First-principles data

Crystal & Space group & System & Method & Result & observed \\
\hline
BrCl$_{5}$Cs$_{2}$Mn & I4mm & parallel magnetic moments & PBEsol & lattice constant a 7.269 Å; lattice constant c 10.02 Å; density 3.625 g/cm³; mean distance to the nearest neighbour 2.579 Å & - \\
Al2 Co1 Cu1 Ir2 Ti2 & P-4m2 & parallel spin configuration & PBEsol & lattice constant a 4.235 Å; lattice constant c 6.007 Å; density 10.12 g/cm³; mean distance to the nearest neighbour 2.588 Å & - \\
C$_{3}$N$_{6}$Y$_{2}$ & R$\bar{3}$c & +3.6% biaxial strain parallel to (0001) & HSE06 & lattice constant a 6.691 Å; lattice constant c 29.07 Å; density 2.633 g/cm³; mean distance to the nearest neighbour 1.430 Å; shortest distance from Y to its first shell of neighbours 2.365 Å; longest distance from Y to its first shell of neighbours 2.418 Å & - \\
Ce-Pd-In compound CePdIn$_{2}$ & Cmcm & - & PBEsol & lattice constant a 4.634 Å; lattice constant b 10.49 Å; lattice constant c 7.238 Å; density 8.989 g/cm³; mean distance to the nearest neighbour 2.820 Å & a = 4.621, b = 10.694, c = 7.455 Å (single crystal, 293 K, single-crystal X-ray diffraction, on the paper's own axes) \\
HfPt$_{2}$S$_{2}$Se$_{4}$ & P3m1 & -2.4% biaxial strain parallel to (0001) & HSE06+D3 & lattice constant a 3.573 Å; lattice constant c 17.56 Å; density 8.117 g/cm³; mean distance to the nearest neighbour 2.480 Å; shortest distance from Pt to its first shell of neighbours 2.392 Å; longest distance from Pt to its first shell of neighbours 2.472 Å & - \\
Mn-Ir compound Mn$_{3}$Ir & P6$_{3}$/mmc & pressurized to 2 GPa & r2SCAN & lattice constant a 5.117 Å; lattice constant c 3.995 Å; density 13.09 g/cm³; mean distance to the nearest neighbour 2.430 Å; mean distance from the Ir site to its 12 nearest neighbours 2.551 Å & Mn3Ir (L12 (AuCu3 type), Pm-3m) at ambient pressure: density 11070 kg/m³ \\
NaCl-type SeSn & - & +0.75% biaxial strain parallel to (111) & PBEsol & lattice constant a 5.961 Å; density 6.200 g/cm³; mean distance to the nearest neighbour 2.981 Å; shortest distance from Se to its first shell of neighbours 2.981 Å; longest distance from Se to its first shell of neighbours 2.981 Å; strain normal to the (111) plane -0.811 % & unstrained SeSn (Pnma): density 6.18 g/cm³ (theoretical (fully dense) density); unstrained SeSn (halite, Fm-3m): a = 6.02 Å (298 K) \\
A15 Nb$_{3}$Sn & - & - & r2SCAN & lattice constant a 5.303 Å; density 8.853 g/cm³; mean distance to the nearest neighbour 2.730 Å & a = 5.282 Å (diffraction), density 8.92 g/cm³ \\